First-principles data

MgZn4O5 (space group R3m), +1% biaxial strain in the (0001) plane by r²SCAN -> hole mass (harmonic mean over directions) 0.699 m_e
B₂AlN₃ (space group #156) by MACE-MPA-0 (machine-learned potential) -> volume 7.4 Å³ per atom
Cu₂CdGeTe₄ (space group #82), (110)-plane biaxial strain: +1.5%, cell clamped out of plane by GGA-PBE -> mean distance to the nearest neighbour 2.658 Å, shortest distance from Ge to its first shell of neighbours 2.717 Å, longest distance from Ge to its first shell of neighbours 2.727 Å
Ba2ZrTiO6 (space group P4/mmm) by r²SCAN (remark: doubtful: it includes the strain energy of another functional's geometry) -> formation energy -3.49 eV per atom
ScGa₂AlSe₆ (space group #146) by MACE-MPA-0 (machine-learned potential) -> elastic constant C11 66.35 GPa, elastic constant C12 60.56 GPa, elastic constant C13 24.13 GPa, elastic constant C33 69.41 GPa, elastic constant C44 -10.57 GPa
ordered Ga₀.₅Al₀.₅Sb (space group #12), (001) in-plane biaxial strain of +2% by r²SCAN -> longest distance from Sb to its first shell of neighbours 3.310 Å, strain normal to the (001) plane -1.270 %
anti-NiAs-type NbN, (0001)-plane biaxial strain: +1.6%, cell clamped out of plane by GGA-PBEsol -> lowest optical phonon at the zone centre (negative if imaginary) 159.0 cm⁻¹
ScBiO₃ (space group #8) by MACE-MPA-0 (machine-learned potential) -> formation energy -2.43 eV per atom
ordered MoSe₀.₂₅Te₁.₇₅ (space group #6), (001) in-plane biaxial strain of -1.6% by HSE06@PBE -> computed smallest direct gap 1.210 eV
Pb₂ZnCl₆ (space group #139) by r²SCAN -> volume 24.1 Å³ per atom
Pb3TiZr2O9 (space group Cmmm), at 6 GPa by r²SCAN -> lattice constant a 5.735 Å, lattice constant b 17.28 Å, lattice constant c 4.029 Å, density 8.283 g/cm³, mean distance to the nearest neighbour 2.102 Å, shortest distance from O to its first shell of neighbours 1.929 Å
HfWMo₂N₄ (space group #10), (100)-plane biaxial strain: +1.5%, cell clamped out of plane by vdW-DF-cx -> density of states within about 0.2 eV of the Fermi level 0.457 states/eV per atom
MnGeO₄ (space group #65) by LDA+U (remark: not the ground state) -> largest spin moment on one atom 2.908 μB
Cd₂Ag₃In₃ (space group #187) by BLYP -> density of states within about 0.2 eV of the Fermi level 0.343 states/eV per atom
HP3-SiS₂, (001) in-plane biaxial strain of +1.5% by PBE+D3(BJ) -> lowest optical phonon at the zone centre (negative if imaginary) 130.5 cm⁻¹
D023 ZrAl₃ by GGA-PBEsol (remark: doubtful: it includes the strain energy of another functional's geometry) -> formation energy -0.51 eV per atom; vs experimental value: formation enthalpy -206 kJ/mol, or -0.535 eV per atom (at 298 K, by solution calorimetry)
Zn₃Cu₃Si₂ (space group #47), P = 8 GPa by DFT-LDA (remark: doubtful: the k-mesh, or the interpolation on it, may be too coarse) -> density of states within about 0.2 eV of the Fermi level 0.281 states/eV per atom
AlB₅N₆ (space group #38) by PBE+D3(BJ) -> electron effective mass 0.65 electron masses
Fe3CoB4 (space group Pm) by TPSS -> magnetic moment 0.48 μB per atom
KBiHf2O6 (space group Pmm2) by HSE06@PBE -> computed band gap 4.86 eV
SiO₂ (space group #5), -3% uniaxial deformation along [010] by GLLB-SC (remark: doubtful) -> hole mass (harmonic mean over directions) 5.345 m_e
TaSSe, two-dimensional (2D) nanosheet by GGA-PBEsol (remark: doubtful) -> work function 5.75 eV
In₂PBi (space group #156) by GGA-PBEsol -> density 6.244 g/cm³, mean distance to the nearest neighbour 2.646 Å, lattice constant a 4.425 Å, lattice constant c 7.366 Å, mean distance from the Bi site to its 4 nearest neighbours 2.849 Å
MgCu3O4 (space group P4mm) by DFT-LDA -> volume 10.7 Å³ per atom